| formula | space group | case | functional | remark | result | lab value |
|---|---|---|---|---|---|---|
| PbB2S4 | I422, tetragonal | - | MACE-MPA-0 (machine-learned potential) | - | Hill-averaged shear modulus G_H 26.00 GPa; E_Hill 65.65 GPa; stiffness matrix element C11 66.65 GPa; stiffness matrix element C12 30.31 GPa; stiffness matrix element C13 24.58 GPa; stiffness matrix element C33 138.0 GPa | - |
| Ge3Si3C2 | Pm | +0.5% biaxial strain in the (001) plane | PET-MAD-S 1.6 (machine-learned potential) | - | strain energy E_s 0.606 meV/atom; average in-plane stress (tensile positive) 1.196 GPa | - |
| CaS2C2O6F6 | R-3 | +2.4% biaxial strain in the (0001) plane | PET-OMat-S+D3(BJ) (machine-learned potential) | - | atomic volume 15.8 Å³ per atom | - |
| Ba4TiRuO8 | Cmmm, orthorhombic | -1.5% axial strain in the [010] direction | DFT-PBEsol | - | atomic volume 14.8 Å³ per atom | - |
| Co5Te8 | C2/m, monoclinic | - | DFT-r2SCAN | - | calculated bandgap 0.00 eV | - |
| Sr2CaB6O12 | R-3, rhombohedral | - | DFT-PBEsol | - | lowest photon energy hν with α ≥ 10 μm⁻¹ 6.623 eV; optical reflectance for 589 nm light 7.459 %; real part of the complex refractive index at 589 nm 1.751; extinction coefficient κ (λ = 589 nm) 0.000; real part of the complex refractive index at 193 nm 2.243; extinction coefficient κ (λ = 193 nm) 0.085 | - |
| Y3ZrO | Pm-3m, cubic | - | DFT-HSE06 | - | near-Fermi-level density of states (DOS, window half-width ≈ 0.2 eV) 0.893 states/eV per atom | - |
| fluorite-type NiSi2 | - | biaxial ε_∥ = +0.75%, (001) plane | SevenNet-l3i5 (machine-learned potential) | - | atomic volume 13.4 Å³ per atom | unstrained NiSi2 (Fm-3m): volume = 13.17 Å³/atom (diffraction) |
| MnCu14Sn | P4/mmm | - | DFT-HSE06 | - | net spin moment 0.29 μB per atom | - |
| MgCoSn | P4/nmm | - | DFT-PBEsol | - | lowest zone-centre optic mode frequency (negative when imaginary) 98.87 cm-1 | - |
| IrGe | Pnma, orthorhombic | - | DFT-r2SCAN | - | formation energy from the elements -0.33 eV atom⁻¹ | formation enthalpy = -66.2 kJ/mol (by direct synthesis calorimetry) |
| ordered Mg1.5Zn0.5Au | Cmmm, orthorhombic | -1% axial strain in the [010] direction | DFT-r2SCAN | - | strain energy E_s 0.668 meV/atom; tension-positive uniaxial stress -1.063 GPa | - |
| B7N3Sb2As2 | P1, triclinic | - | DFT-r2SCAN | doubtful | CBM effective mass 0.39 m_0 | - |
| ordered MnSn0.5Ge0.5 | I4mm, tetragonal | biaxial ε_∥ = +3%, (001) plane | DFT-r2SCAN | - | atomic volume 15.5 Å³ per atom | - |
| Rb2InGaAs2O | Cm, monoclinic | 1 GPa | DFT-HSE06 | - | atomic volume 25.6 Å³ per atom | - |
| AgAlSnSe4 | I-4, tetragonal | - | SCAN+rVV10 | doubtful | m_h* (harmonic average over directions) 0.380 m_0 | - |
| CH6F6N3As | R-3m, rhombohedral | 1.5 GPa | B3LYP | - | calculated bandgap 5.15 eV | - |
| FePt4Zn | P4/mmm, tetragonal | biaxial ε_∥ = -1.5%, (001) plane | DFT-HSE06 | - | near-Fermi-level density of states (DOS, window half-width ≈ 0.2 eV) 0.343 states/eV per atom; spin polarization P close to the Fermi level -21.11 %; highest spin moment of any atom 3.502 μB | - |
| Hg2MgSeTe2 | P3m1, trigonal | - | PET-OMat-S (machine-learned potential) | - | stiffness matrix element C44 11.98 GPa; Poisson's ratio from the Hill-averaged bulk and shear moduli 0.330; polycrystalline longitudinal sound velocity 2.930 km/s; transverse acoustic velocity v_T in polycrystalline form 1.475 km/s; Debye temperature from elastic constants 152.6 K | - |
| Mn2Fe2Ge2N | C2/m, monoclinic | - | DFT-PBEsol | doubtful | formation energy from the elements -0.19 eV atom⁻¹ | - |
| InScZnO4 | R3m, rhombohedral | biaxial ε_∥ = +2%, (0001) plane | DFT-HSE06 | - | calculated direct band gap 3.308 eV | - |
| Fe3PtNi4 | Pmmm, orthorhombic | - | EAM (force field) | - | B_0 164 GPa | - |
| NbMo2Se4Te2 | P-6m2, hexagonal | - | SCAN+rVV10 | - | net spin moment 0.10 μB per atom | - |
| ScCuAl4Ge2 | R-3m, rhombohedral | +2.4% shear deformation between [0001] and [11-20] | PET-MAD-S 1.6 (machine-learned potential) | - | strain energy E_s 1.485 meV/atom; shear stress component 1.111 GPa | - |